Calculated properties

With r2SCAN0, we obtain for tetragonal La1 Ni1 O2 (P4/mmm, No. 123) a lattice constant a of 3.961 Å and a lattice constant c of 3.344 Å. When it is measured, a = 3.958, c = 3.363 Å (infinite-layer tetragonal, 300 K, powder XRD). Calculations on chalcopyrite ZnSnAs2 (I-42d) with OFR2 yield a lattice constant a of 5.824 Å and a lattice constant c of 11.696 Å. In experiments on it, a = 5.851, c = 11.704 Å (chalcopyrite, 298 K). Calculations on orthorhombic KCN (Pmmn, No. 59) with vdW-DF2 yield a lattice constant a of 4.193 Å, a lattice constant b of 6.152 Å and a lattice constant c of 5.338 Å. Experimentally, KCN (Pmmn) has a = 4.2 Å (neutron diffraction, on the paper's own axes). With rVV10, we obtain for BaV2O5(SeO3) (Pnma) a lattice constant a of 13.940 Å, a lattice constant b of 5.445 Å and a lattice constant c of 9.037 Å. When it is measured, a = 13.929, b = 5.379, c = 8.985 Å (296 K, diffraction, on the paper's own axes). Calculations on hexagonal As2 Eu1 In2 (P63/mmc, No. 194) with RPBE yield a lattice constant a of 4.334 Å and a lattice constant c of 18.259 Å. When it is measured, a = 4.205, c = 17.887 Å (hexagonal). Calculations on cubic Cs2 I6 Sn1 (Fm-3m, No. 225) with PBE0 yield a lattice constant a of 11.941 Å. In the lab, it shows a = 11.534 Å (10 K, time-of-flight neutron powder diffraction). Calculations on monoclinic Cl3 In1 (C2/m, No. 12) with PBE0 yield a lattice constant a of 6.516 Å, a lattice constant b of 11.283 Å, a lattice constant c of 7.095 Å and a cell angle β of 106.23 degrees. When Cl3 In1 (C2/m) is measured, a = 6.415, b = 11.09, c = 6.292 Å (229.99 K, X-ray diffraction, on the paper's own axes). With r²SCAN, we obtain for Na3MoO4Cl (P4/nmm) a lattice constant a of 7.456 Å and a lattice constant c of 5.304 Å. In experiments on Na3MoO4Cl (P4/nmm), a = 7.494, c = 5.341 Å (296 K, diffraction). Calculations on B2 RuGa with vdW-DF3-opt2 yield a lattice constant a of 3.011 Å. Experimentally, it has a = 3.01 Å (diffraction). With MS2, we obtain for cubic Laves phase PrPt2 a lattice constant a of 7.709 Å. Measurements on it find a = 7.709 Å (diffraction). Calculations on iron pyrite (FeS2) with rVV10 yield a lattice constant a of 5.476 Å. In experiments on it, a = 5.407 Å (pyrite, 299 K). Calculations on rhombohedral Cl3 Re1 (R-3m, No. 166) with BEEF-vdW yield a lattice constant a of 10.452 Å and a lattice constant c of 21.241 Å. When Cl3 Re1 (R-3m) is measured, a = 10.27, c = 20.37 Å.